First-principles data

[EAM (force field)] Co6AlAgCu6 (Pm): atomic volume = 12 Å³ per atom
[r²SCAN] Ti3VC2P2 (P3m1), (11-20) facet, 4.7 Å slab: average nearest-neighbour interatomic distance = 2.119 angstrom, z_max − z_min of the slab's atomic positions = 3.707 angstrom, shortest interatomic distance = 1.945 angstrom
[HSE] Ca5AuSi2 (Fmmm), Na substituting for Ca (site 2 of 3), 1 in 20: DOS within ~0.4 eV of EF = 0.425 states/eV per atom
[DFT-LDA] Ba4Au3Zn (Pmm2): DOS within ~0.4 eV of EF = 0.748 states/eV per atom
[r²SCAN] ZrIr2Pt (P4/mmm), neutral Ir vacancy, 32-atom cell, from the pure elements: E_form = 2.3 eV
[MS-PBEl] Hf6Ti6Al3In (Fmm2) (remark: doubtful: it includes the strain energy of another functional's geometry): formation energy = -0.2 eV/atom
[TM] Hf4ZrS5Se5 (Cm), As substituting for Se (site 5 of 5), 1 in 10 (remark: doubtful: it includes the strain energy of another functional's geometry): substitutional energy = 2.2 eV
[r²SCAN] defect chalcopyrite ZnAl2Te4, Pb-for-Al substitution (PbAl) (site 2 of 2), substituted fraction x = 1/10: unit cell dimension a = 6.050 angstrom, cell length c = 12.10 angstrom, avg. dopant–NN distance (4 neighbors) = 2.986 angstrom, relative change in volume per atom = 1.909 %
[r²SCAN] pyrite PdN2, (001) facet, 4.8 Å slab (remark: doubtful: the cells may differ in a second way, such as a distortion that only some of them made, so their differences needn't come from the stated change): specific surface energy = 0.0 J m⁻²
[DFT-LDA] MoNi2Si3 (Pmc2_1): DOS within ~0.4 eV of EF = 0.271 states/eV per atom
[GGA-PBEsol] Pd6Ge2S (P-62m), (10-10) facet, 12.0 Å slab: WF = 4.8 eV
[r²SCAN] K2TlCl3 (Immm): atomic volume = 32 Å³ per atom
[v2-sregTM] RhZn (Pm-3m), (110) facet, 18.9 Å slab: WF = 4.9 eV
[r²SCAN] Ge3Si (Pmc2_1), (010) facet, 6.9 Å thick hydrogen-passivated film: electron affinity χ = 3.4 eV
[HSE] Y8CP3S4 (R-3m), La-for-Y substitution (LaY) (next to 1 C, 2 P and 3 S), substituted fraction x = 1/16: DOS within ~0.4 eV of EF = 0.237 states/eV per atom
[r²SCAN] Ba2Zn4In3Sn (C222), Ga substituting for Zn (site 2 of 3), 1 in 12: DOS within ~0.4 eV of EF = 0.368 states/eV per atom
[r²SCAN] PtTe (P4_2/mmc), (101) facet, 13.6 Å slab: valence band maximum below the vacuum level = 4.9 eV
[PET-OMat-S (machine-learned potential)] La3Au3Al5Ga (Cm): S-wave velocity of the polycrystalline material = 2.321 km s⁻¹, Debye temperature from elastic constants = 271.5 K
[DFT-LDA] La8Ge3Se5 (R-3m), neutral Ge vacancy defect (VGe), 32-atom host supercell, chemical potentials taken from the elemental phases (remark: doubtful: it includes the strain energy of another functional's geometry): E_form = 2.6 eV
[GGA-PBEsol] SrCoRuGe2 (I-4m2), (100) facet, 8.2 Å slab: valence band maximum below the vacuum level = 4.0 eV
[rVV10] α-GeSe (Pnma), Be substituting for Ge, 1 in 16: computed largest Eg near the Fermi energy = 0.903 eV, computed E_gap (HOMO-LUMO) = 0.903 eV; vs experiment: undoped GeSe (Pnma): band gap = 1.0 eV (single crystal, optical absorption)
[SevenNet-l3i5 (machine-learned potential)] V8Ga4BC3 (R3m): arithmetic mean of the Voigt and Reuss shear moduli = 50.35 GPa, Young's modulus (Voigt–Reuss–Hill average) = 136.3 GPa, C11 = 223.6 GPa, C12 = 121.0 GPa, C13 = 121.0 GPa, C33 = 227.5 GPa
[r²SCAN] HfMn4Ga (F-43m), Cd-for-Ga substitution (CdGa), substituted fraction x = 1/4 (remark: doubtful: the cells may be in different spin or electronic states, so their differences needn't come from the stated change): unit cell dimension a = 7.136 angstrom, avg. dopant–NN distance (16 neighbors) = 3.042 angstrom, relative change in volume per atom = 15.67 %
[GGA-PBEsol] Hf3ZrRe8 (P3m1): formation energy = -0.4 eV/atom